Computed values

Ba2CrNbSO5 (I4mm) was studied in GGA-PBEsol (remark: not the ground state), where its volume equals 14 Å3/atom. Y3LuCo4 (Cm) was studied in optB88-vdW, where its density of electronic states g(E) within roughly 0.2 eV on either side of the Fermi level equals 1.043 states/eV per atom. Within rVV10, GeInSbSe (P3m1) is found to have a volume of 31 Å3/atom. Within r2SCAN+D3(BJ), Zr3S3SeTe2 (Cm) is found to have a crystal density of 4.924 g/cm³, an average nearest-neighbor distance ⟨d_NN⟩ of 2.653 Å, a lattice constant a of 6.392 Å, a lattice parameter b of 11.06 Å, a unit-cell edge length c of 6.960 Å and a conventional unit cell angle β of 105.1 °. TaRhNiLi (I-4m2) (in the unit cell of TaRhNiCu) was studied in GGA-PBEsol, where its min. optical phonon freq. at Γ (imag. as negative) equals 151.7 cm^-1. NbBSe (R-3m) was studied in SCAN+rVV10, where its volume equals 15 Å3/atom. Within GGA-PBEsol, InGaAl2P4 (P-42m) is found to have a formation enthalpy of -0.4 eV per atom. Zr2Co (I4/mcm) was studied in SCAN+rVV10, where its formation enthalpy equals -0.2 eV per atom. Measurements on it find a formation enthalpy of -79.3 kJ/mol (by direct synthesis calorimetry). Within DFT-LDA, Sc4SbTe4 (C2/m) (-1% uniaxial strain along [001]) is found to have a density of electronic states g(E) within roughly 0.2 eV on either side of the Fermi level of 0.316 states/eV per atom, a strain-induced change in total energy of 0.547 meV per atom and a uniaxial tensile stress (negative in compression) of -0.699 GPa. Within rVV10, BiSeBr (bismuth selenobromide) (P63mc) is found to have a calculated band gap of 1.1 eV. Measurements on BiSeBr (Pnma) find a band gap of 1.5 eV (experimental value quoted from Springer Materials). PtAgCu2 (I4/mmm) was studied in r2SCAN meta-GGA, where its volume equals 14 Å3/atom. NbAlCo4 (F-43m) was studied in HSE06 hybrid DFT, where its density of electronic states g(E) within roughly 0.2 eV on either side of the Fermi level equals 0.134 states/eV per atom, its spin polarization near the Fermi level equals -26.77 % and its maximum local spin moment equals 1.973 μB.